First-principles data

When hexagonal-diamond Ge [P63/mmc] (-2% uniaxial strain along [1-100]) is calculated with PBEsol (remark: without LO-TO splitting), the highest phonon wavenumber at q = 0 (without LO–TO splitting) is 293 cm⁻¹. In the lab, unstrained Ge (4-layer polytype, P63/mmc) shows a highest zone-centre phonon of 299 cm⁻¹ (powder, Raman).

We ran r²SCAN+rVV10 on Co1 I1 Te1 [Pmmn] (external pressure of 2 GPa) (remark: without LO-TO splitting) and found that its highest phonon wavenumber at q = 0 (without LO–TO splitting) is 265 cm⁻¹.

When Bi1 Ga1 O3 [Pcca] is calculated with r2SCAN (remark: without LO-TO splitting), the highest phonon wavenumber at q = 0 (without LO–TO splitting) is 738 cm⁻¹.

When WMoS4 [Amm2] is calculated with r²SCAN+D3(BJ) (remark: without LO-TO splitting), the highest phonon wavenumber at q = 0 (without LO–TO splitting) is 460 cm⁻¹.

We ran PET-MAD-S 1.6 (machine-learned potential) on Al1 Li1 O4 Zn2 [I-42m] (remark: without LO-TO splitting) and found that its highest phonon wavenumber at q = 0 (without LO–TO splitting) is 703 cm⁻¹.

When In2 N4 Sc1 Y1 [R3m] is calculated with PBEsol (remark: without LO-TO splitting), the highest phonon wavenumber at q = 0 (without LO–TO splitting) is 590 cm⁻¹.

When monoclinic lanthanum niobate is calculated with r2SCAN (remark: without LO-TO splitting), the highest phonon wavenumber at q = 0 (without LO–TO splitting) is 803 cm⁻¹. In experiments on it, the highest zone-centre phonon is 803.4 cm⁻¹ (monoclinic fergusonite, powder, 300 K, Raman spectroscopy).

When B1 Ca3 O3 P1 [P63/mmc] is calculated with r2SCAN (remark: without LO-TO splitting), the highest phonon wavenumber at q = 0 (without LO–TO splitting) is 1308 cm⁻¹.

When 2H-CuAlO2 [P63/mmc] (at 4 GPa) is calculated with PBEsol (remark: without LO-TO splitting), the highest phonon wavenumber at q = 0 (without LO–TO splitting) is 853 cm⁻¹. Measurements on CuAlO2 (delafossite, R-3m) at ambient pressure find a highest zone-centre phonon of 767 cm⁻¹ (powder, Raman spectroscopy).

When Ga1 Ni1 Sc1 [P63/mmc] is calculated with PBEsol (remark: without LO-TO splitting), the highest phonon wavenumber at q = 0 (without LO–TO splitting) is 284 cm⁻¹.

When barium yttrium tantalate [C2/m] is calculated with MACE-MPA-0 (machine-learned potential) (remark: without LO-TO splitting), the highest phonon wavenumber at q = 0 (without LO–TO splitting) is 770 cm⁻¹.

When Mg3 Se4 Sn1 [P4/mmm] is calculated with PET-OMat-S (machine-learned potential) (remark: without LO-TO splitting), the highest phonon wavenumber at q = 0 (without LO–TO splitting) is 248 cm⁻¹.

When Sr2Au3Ge [R-3m] (+1.5% biaxial strain in the (0001) plane) is calculated with PBEsol (remark: without LO-TO splitting), the highest phonon wavenumber at q = 0 (without LO–TO splitting) is 151 cm⁻¹.

When As1 Ba1 Cl1 Sr1 [R3m] is calculated with PET-OMat-S (machine-learned potential) (remark: without LO-TO splitting), the highest phonon wavenumber at q = 0 (without LO–TO splitting) is 154 cm⁻¹.

When CaCdZnTe2Se [C2] is calculated with r2SCAN (remark: without LO-TO splitting), the highest phonon wavenumber at q = 0 (without LO–TO splitting) is 237 cm⁻¹.

We ran HSE06 on Hg1 Mg2 Se5 Zn2 [R3m] (+3% uniaxial strain parallel to [11-20]) (remark: without LO-TO splitting) and found that its highest phonon wavenumber at q = 0 (without LO–TO splitting) is 318 cm⁻¹.

We ran GFN1-xTB (tight binding) on YGa3N4 [Pmm2] (on the lattice of InGa3N4) (remark: without LO-TO splitting) and found that its highest phonon wavenumber at q = 0 (without LO–TO splitting) is 498 cm⁻¹.

We ran r²SCAN+D3(BJ) on Nb1 S1 Se3 W1 [P3m1] (external pressure of 8 GPa) (remark: without LO-TO splitting) and found that its highest phonon wavenumber at q = 0 (without LO–TO splitting) is 425 cm⁻¹.

When Mo1 Nb3 [Immm] is calculated with PBEsol (remark: without LO-TO splitting), the highest phonon wavenumber at q = 0 (without LO–TO splitting) is 242 cm⁻¹.

When Co1 Cr2 [Fd-3m] is calculated with MEAM (force field) (remark: without LO-TO splitting), the highest phonon wavenumber at q = 0 (without LO–TO splitting) is 801 cm⁻¹.

When BaIrAsO6 [P312] is calculated with LDA (remark: without LO-TO splitting), the highest phonon wavenumber at q = 0 (without LO–TO splitting) is 719 cm⁻¹.

When LiNbO2 [P63/mmc] (+2% biaxial strain in the (10-10) plane) is calculated with r2SCAN (remark: without LO-TO splitting), the highest phonon wavenumber at q = 0 (without LO–TO splitting) is 699 cm⁻¹.

We ran PET-MAD-S 1.6 (machine-learned potential) on Lu4 S1 Se5 [Pm] (remark: without LO-TO splitting) and found that its highest phonon wavenumber at q = 0 (without LO–TO splitting) is 281 cm⁻¹.

When α-AgGaO2 [R-3m] (+1.5% shear strain between [11-20] and [0001]) is calculated with r2SCAN (remark: without LO-TO splitting), the highest phonon wavenumber at q = 0 (without LO–TO splitting) is 670 cm⁻¹. Measurements on unstrained AgGaO2 (3-layer polytype, R-3m) find a highest zone-centre phonon of 674 cm⁻¹ (powder, Raman).